Calculated properties

compound	symmetry	case	theory	remark	result	experiment
BiSbSeTe2	R3m	free-standing 2D crystal, 3L	PBE+D3(BJ)	-	mean nearest-neighbour distance 3.014 Å; vertical height h between the lowest and highest atoms 26.90 Å; average interlayer spacing 9.879 Å	-
covellite cupric sulfide	-	neutral S vacancy (4-fold site), calculated in a cell of 36 atoms	DFT-PBE	-	mean density of states in a window of roughly ±0.4 eV centred on EF 0.398 states/eV per atom	-
YSc2InN4	I-4m2	-	DFT-PBEsol	-	calculated maximum gap around the Fermi energy 0.680 eV; calculated occupied-unoccupied gap 0.680 eV	-
Cd2ZnSSe2 (010)	Cm	film 8.4 angstroms in thickness	Stillinger-Weber (force field)	-	specific surface energy 0.9 J/m2	-
HfSn3O8	C2/m	neutral Sn vacancy (site 1 of 2), calculated in a cell of 36 atoms	DFT-PBEsol	-	mean outward relaxation of the nearest neighbours around the defect 0.122 Å; largest displacement of a host atom 0.252 Å	-
diamond-cubic germanium	-	-	DFT-PBEsol	-	volume per atom 23 A^3/atom	volume = 22.64 Å³/atom (298 K, diffraction)
IrAsI	P3m1	free-standing 2D crystal, 2L	optB88-vdW	-	calculated VBM–CBM gap 0.0 eV	-
metallic rhodium (Rh)	-	thin (110)-oriented layer, ≈8 Å thick, Rh → Cu substitution at the outermost Rh sites	rev-vdW-DF2	-	mean density of states in a window of roughly ±0.2 eV centred on EF 1.418 states/eV per atom	-
SnGeO4	Cmmm	-	PBE+D3	-	calculated VBM–CBM gap 1.0 eV	-
Y2ScAlN4	R3m	(11-20) surface, 8.1 Å film	DFT-PBEsol	-	mean nearest-neighbour distance 2.124 Å; slab thickness d between the centres of the outermost atoms 6.799 Å; minimum nearest-neighbour distance 1.893 Å	-
Zr3CN (0001)	R-3	film 5.3 angstroms in thickness	DFT-PBEsol	-	mean density of states in a window of roughly ±0.2 eV centred on EF 0.776 states/eV per atom	-
LaCr2BO6	R32	neutral Cr-on-La antisite, calculated in a cell of 40 atoms	DFT-PBE	-	mean outward relaxation of the nearest neighbours around the defect -0.592 Å; largest displacement of a host atom 0.636 Å	-
YRh2Si2 (100)	I4/mmm	film 4.0 angstroms in thickness	DFT-PBEsol	-	calculated VBM–CBM gap 0.0 eV	-
Si3C2Ge (110)	C222_1	film 9.1 angstroms in thickness	DFT (LDA)	doubtful: it includes the strain energy of another functional's geometry	specific surface energy 1.6 J/m2	-
CdCl2	P-4m2	-	PBEsol+D3(BJ)	-	calculated VBM–CBM gap 2.7 eV	CdCl2 (R-3m): band gap = 6.4 eV (single crystal, near-normal-incidence reflectance)
fcc lanthanum metal	Fm-3m	substitutional Cd dopant, on 1 of 27 sublattice sites	DFT (LDA)	doubtful: it includes the strain energy of another functional's geometry	substitutional energy -0.5 eV	-